Within DFT (PBEsol), MnFeGe4 in I422 is found to have a volume of 14.0 Å³/atom.
Within DFT (PBEsol), Li2TlBiCl6 in Fm-3m is found to have a volume of 35.0 Å³/atom.
Within SevenNet-l3i5+D3(BJ) (machine-learned potential), calcium hydride bromide in P4/nmm is found to have a volume of 19.2 Å³/atom. When CaHBr (P4/nmm) is measured, the volume is 19.62 Å³/atom (diffraction).
GeSi2 in Cm ([001] axis strained uniaxially by +1.5%) was studied in DFT (PBE), where its volume equals 21.7 Å³/atom.
ZnBi2O6 in P42/mnm (+3% biaxial strain in the (001) plane) was studied in LAK, where its volume equals 13.7 Å³/atom.
MoNb2CN2 in P-6m2 was studied in MACE-MPA-0 (machine-learned potential), where its volume equals 10.9 Å³/atom.
Within DFT (PBEsol), In4PAs2Sb in R3m ((0001) in-plane biaxial strain of +2%) is found to have a volume of 29.9 Å³/atom.
Within PET-OMat-S (machine-learned potential), TaCuAl2 in I4/mmm is found to have a volume of 15.5 Å³/atom.
PbBi2RuO6 in R32 (at 6 GPa) was studied in DFT (PBE), where its volume equals 16.1 Å³/atom.
Within DFT (PBEsol), magnesium niobate in P2/c is found to have a volume of 11.6 Å³/atom. When MgNb2O6 (Pbcn) is measured, the volume is 11.31 Å³/atom (diffraction).
B2NP in P-6m2 (at 1 GPa) was studied in DFT-LDA, where its volume equals 12.2 Å³/atom.
NaYGe2O6 in P4/mmm was studied in PET-OMat-S (machine-learned potential), where its volume equals 10.7 Å³/atom.